Calculated properties

FeSe [P4/nmm, no. 129], uniaxial [110] strain of +3%
functional: optB88-vdW
remark: doubtful; without LO-TO splitting
highest phonon wavenumber at q = 0 (without LO–TO splitting): 354 cm⁻¹

Pb2HfZrO6 [P4/mmm, no. 123]
functional: MACE-MPA-0 (machine-learned potential)
remark: without LO-TO splitting
highest phonon wavenumber at q = 0 (without LO–TO splitting): 740 cm⁻¹

Li2MnN2 [P-3m1, no. 164]
functional: PBEsol
remark: without LO-TO splitting
highest phonon wavenumber at q = 0 (without LO–TO splitting): 675 cm⁻¹

SiO2 [P3_121, no. 152], biaxial ε∥ = +1.2%, (0001) plane
functional: LDA
remark: without LO-TO splitting
highest phonon wavenumber at q = 0 (without LO–TO splitting): 1148 cm⁻¹
observed: unstrained SiO2 (P3221): highest zone-centre phonon 1157 cm⁻¹ (1.5 K, infrared reflectivity fit)